Os$_{2}$AlSi [Fm-3m] | PBEsol | volume 12.9 Å³ per atom
LiAgAu$_{2}$ [P4/mmm] | r2SCAN | volume 16.3 Å³ per atom
RbAlSn [P4/nmm] | r2SCAN | volume 32.3 Å³ per atom
WS$_{2}$ [R3m] | HSE06+D3 | volume 16.7 Å³ per atom; vs experiment: volume 17.74 Å³/atom (diffraction)
BaGeTe2 [R-3m] | r2SCAN | volume 35.1 Å³ per atom
Rb$_{6}$CdBr$_{8}$F$_{32}$ [P422] | r2SCAN+rVV10 | volume 18.1 Å³ per atom
KBi$_{2}$O$_{2}$F$_{3}$ [P4/nmm] | r2SCAN | volume 15.7 Å³ per atom
LiCaSi [Immm] | r2SCAN | volume 21.5 Å³ per atom
ScNi [Cmcm] | LDA | volume 15.3 Å³ per atom; vs experiment: ScNi (Pm-3m): volume 15.94 Å³/atom (diffraction)
Zr$_{5}$BeSn$_{3}$ [P6$_{3}$/mcm] | r2SCAN | volume 20.8 Å³ per atom
Hg2Mo3Te3 [P-6m2] | r2SCAN+rVV10 | volume 27.7 Å³ per atom
LuSe3 [Cmcm] | r2SCAN+rVV10 | volume 25.0 Å³ per atom